formula  symmetry  lab value  theory  mean plasma frequency [eV]
3R-LiTiS2  -  -  r²SCAN+rVV10, from the Fermi surface  2.14
Co8Ge  I4/mmm  -  r²SCAN, from the Fermi surface  5.10
Y2InN  P6_3/mmc  -  r²SCAN, from the Fermi surface  4.02
SrRh4Sb2  P42/mnm  -  r²SCAN+rVV10, from the Fermi surface  3.59
MgNi5Be4  P4/mmm  -  r²SCAN, from the Fermi surface  5.57
Cu3Au-type Zr3In  -  -  r²SCAN, from the Fermi surface  3.81
Pt3Si2  I4/mmm  -  r²SCAN, from the Fermi surface  6.39
NbSi2  Cmcm  NbSi2 (P6222): plasma energy = 2.3 eV (Drude fit to optical constants)  r²SCAN, from the Fermi surface  4.14
AgSnSe2  R-3m  -  r²SCAN+rVV10, from the Fermi surface  4.90
Sc4Ir7Si6  Im-3m  -  r²SCAN, from the Fermi surface  2.65
Ni2CoSe4  Cm  -  r²SCAN+rVV10, from the Fermi surface  2.95
ZrNiB4  Cmmm  -  r²SCAN, from the Fermi surface  3.46
LaFe2Al10  Cmcm  -  r²SCAN, from the Fermi surface  1.99
Ni3Bi2Se2  C2/m  -  r²SCAN+rVV10, from the Fermi surface  3.60
beta-Nb2N  P-31m  -  r²SCAN, from the Fermi surface  3.88
VIrBe4  F-43m  -  r²SCAN, from the Fermi surface  3.56
TiOF  P4/mmm  -  r²SCAN+rVV10, from the Fermi surface  4.73
Y3AlN  Pm-3m  -  r²SCAN, from the Fermi surface  3.21
HfZr2N  P6_3/mmc  -  r²SCAN, from the Fermi surface  3.53
InNb2S4  Imm2  -  r²SCAN, from the Fermi surface  2.24
Pr2PdGa7  P-4m2  -  r²SCAN, from the Fermi surface  3.64
Li6Cd3In  P2_1/m  -  r²SCAN, from the Fermi surface  5.05
Hf2Se3  Cc  -  r²SCAN+rVV10, from the Fermi surface  3.11
TiCd  P4/nmm  -  r²SCAN, from the Fermi surface  4.21
MgAl  P4/mmm  -  r²SCAN+rVV10, from the Fermi surface  9.50
Sc2BiSe  R-3m  -  r²SCAN, from the Fermi surface  3.64
Na2In3Ge  Cm  -  r²SCAN, from the Fermi surface  3.72
Ti4N  C2/m  -  r²SCAN, from the Fermi surface  2.57
cubic perovskite BaNbO3  Pm-3m  -  r²SCAN+rVV10, from the Fermi surface  4.73
Hf2S3  C2/m  -  r²SCAN, from the Fermi surface  4.20
TiNbC2  R-3m  -  r²SCAN, from the Fermi surface  5.88
TaS2  P6_3/mmc  plasma energy = 2.98 eV (single crystal, in the basal plane, in-plane reflectivity)  r²SCAN, from the Fermi surface  2.11